Calculated properties

According to MS2, lanthanum lutetium oxide (R-3c, #167) has an electron effective mass of 4.18 m₀.

According to GGA-PBEsol, Ta4Ti2N3 (C2/m, #12) has an average Ti-site bond length (3 nearest neighbors) of 2.093 Å.

At the r²SCAN level, HfTiV2O8 (P2, #3) shows a largest single-site spin moment (m_max) of 0.898 Bohr magnetons.

According to GGA-PBEsol, Hg2GeSe4 (I-4, #82) has an E_f of -0.23 eV/atom.

At the SCAN level, SiGe (P-6m2, #187) shows a theoretical Eg of 0.68 eV. When Si0.5Ge0.5 (alloy, amorphous) is measured, the optical gap is 1.43 eV (film, hydrogenated a-Si,Ge:H, about 50 at.% Ge, magnetron sputtered, Tauc plot).

According to GGA-PBEsol, Co3GeSnS2 (R-3m, #166) ((0001)-plane biaxial strain: -1%) has a density of states within about 0.2 eV of the Fermi energy of 0.643 states/eV per atom, a largest single-site spin moment (m_max) of 0.001 Bohr magnetons, an E_strain of 2.140 meV per atom and an average in-plane stress (σxx + σyy)/2 (tensile > 0) of -2.244 GPa.

According to GGA-PBEsol, MgCd2ZnS4 (P3m1, #156) ((0001)-plane biaxial strain: +1%) has a lattice parameter a of 4.039 Å, a unit cell dimension c of 13.06 Å, a density ρ of 3.985 g/cc, a mean nearest-neighbor separation of 2.427 Å, a shortest S–neighbor distance in the first coordination shell of 2.323 Å and a maximum distance from S to its first-shell neighbors of 2.526 Å.

At the GFN1-xTB (tight binding) level, fluorite-type cobalt disilicide ((110)-plane biaxial strain: -1.6%) shows an E_strain of 5.524 meV per atom and an average in-plane stress (σxx + σyy)/2 (tensile > 0) of -4.239 GPa.

At the MACE-MPA-0 (machine-learned potential) level, cesium metaarsenite (P63/mmc, #194) (remark: without LO-TO splitting) shows a highest-frequency Γ mode without LO–TO splitting of 345 cm-1.

According to SCAN, ZrCu2Au (Fm-3m, #225) has a density of states within about 0.2 eV of the Fermi energy of 0.459 states/eV per atom and a mean Fermi speed of 5.260 10⁵ m/s.

According to PBE+D4, BaMgSe2 (R-3m, #166) has an E_f of -1.56 eV/atom.

According to PET-MAD-S 1.6 (machine-learned potential), CdHgTe2 (Pmn21) has a B0 of 39 GPa.

At the SevenNet-l3i5 (machine-learned potential) level, Al2SnO5 (P-1, #2) ((001)-plane biaxial strain: -1.6%) shows a mean atomic volume of 10.7 Å^3/atom.

At the SevenNet-l3i5+D3(BJ) (machine-learned potential) level, Ta3NbO10 (Pm) (at 10 GPa) shows a mean atomic volume of 13.5 Å^3/atom.

According to GGA-PBE, Cd6SeSTe4 (P3, #143) has a mean atomic volume of 33.8 Å^3/atom.

According to PET-OMat-S (machine-learned potential), LaIrSi3 (I4mm, #107) ((001)-plane biaxial strain: -3%) has a mean atomic volume of 17.6 Å^3/atom. In the lab, unstrained LaIrSi3 (I4mm) shows a volume of 17.99 Å³/atom (diffraction).